crystal & space group & system & functional & remark & volume [Å³ per atom] & expt. \\
\hline
CdZnSSe & P3m1 & - & DFT-PBEsol & - & 23.5 & - \\
wurtzite AlAs & P6$_{3}$mc & -0.75% strain applied along the [1$\bar{1}$00] axis & GFN1-xTB (tight binding) & - & 21.6 & unstrained AlAs (F-43m): volume 22.67 Å³/atom (diffraction) \\
SnSi$_{7}$Ge$_{8}$ & P$\bar{4}$m2 & at a pressure of 6 GPa & LAK & - & 21.6 & - \\
orthorhombic SiS2 & Ibam & - & PBE+D3(BJ) & - & 23.7 & volume 24.65 Å³/atom (diffraction) \\
Pb$_{3}$Zr$_{2}$O$_{7}$ & I4/mmm & at a pressure of 12 GPa & DFT-r2SCAN & - & 14.1 & - \\
CaTiCo$_{10}$ & P6/mmm & -1.5% equibiaxial strain in (0001) & PET-OMat-S (machine-learned potential) & - & 12.9 & - \\
WCu & P4/nmm & - & EAM (force field) & doubtful: it relaxed to a cell whose proportions differ from the given one's by over 8% & 14.5 & - \\
Cd2SSe & P3m1 & - & DFT-PBE & - & 27.7 & - \\